First-principles data

formula; symmetry; system; functional; remark; result; measured
WMoO₆; -; two-dimensional crystal, +1.6% biaxial strain in its plane; HSE06@PBE; doubtful; valence band maximum below the vacuum level 9.35 eV; -
orthorhombic TaIrSi; Pnma, no. 62; -; GGA-PBEsol; -; volume 14.6 Å3/atom; volume 14.64 Å³/atom (diffraction)
orthorhombic SnPbZr₂O₆; Pmm2, no. 25; -; MACE-MPA-0 (machine-learned potential); -; lowest ω_opt(Γ) (< 0 if imaginary) -79.67 cm^-1; -
orthorhombic MgPbZr₂S₆; Pmm2, no. 25; +1% biaxial strain in the (100) plane; GGA-PBEsol; doubtful: the cells may differ in a second way, such as a distortion that only some of them made, so their differences needn't come from the stated change; volume 27.4 Å3/atom; -
GeSiO4; C2; +0.75% uniaxial strain along [100]; GGA-PBE; -; volume 16.0 Å3/atom; -
trigonal Mg₄TiSiO₈; P3m1, no. 156; -; SevenNet-l3i5 (machine-learned potential); -; "Hill-averaged shear modulus GH 48.73 GPa; E_VRH 126.5 GPa; stiffness matrix element C11 146.1 GPa; stiffness matrix element C12 69.76 GPa; stiffness matrix element C13 63.23 GPa; stiffness matrix element C33 291.1 GPa"; -
hexagonal InGaSe₂; P6₃mc, no. 186; -; PBE+D4; -; calculated electronic band gap 0.37 eV; -
CrOCl; P2/c; -; HSE06; -; net magnetization 0.00 μ_B/atom; -
WNbCo6; P-6m2; at 20 GPa; GGA-PBE; -; electronic DOS in a window of about ±0.2 eV centered on the Fermi energy 0.944 states/eV per atom; -
tetragonal SnSiGe₂; P4̄m2, no. 115; -1% uniaxial strain along [100]; GFN1-xTB (tight binding); -; "ΔE vs. the undeformed cell 0.593 meV per atom; σ_uniaxial (tensile > 0) -0.741 GPa"; -
SnGe3Se4; Pm; +2% uniaxial strain along [100]; rev-vdW-DF2; doubtful; "a 4.526 Å; mean nearest-neighbor separation 2.616 Å; minimum first-shell distance around Sn 2.778 Å"; -
rhombohedral Zr₂W₂C₃; R3m, no. 160; +0.5% biaxial strain in the (0001) plane; GGA-PBEsol; -; volume 12.5 Å3/atom; -
hexagonal Li₃Bi; P6₃/mmc, no. 194; -2.4% uniaxial strain along [0001], other dimensions held; GW (G0W0 from PBE); -; calculated Eg^dir 1.549 eV; -
pyrite-type GeO₂; -; -; GGA-PBEsol; without LO-TO splitting; ω_max(Γ) 685 cm^-1; GeO2 (rutile-type, P42/mnm): highest zone-centre phonon 873 cm⁻¹ (300 K, micro-Raman spectroscopy)
monoclinic Cd₂ZnS₃; C2, no. 5; -1% biaxial strain in the (001) plane; GGA-PBE; -; electron effective mass m* 0.14 m0; -
rhombohedral Li₃Ru₃PdO₈; R3̄m, no. 166; -; PET-OMat-S (machine-learned potential); -; bulk elastic modulus 101 GPa; -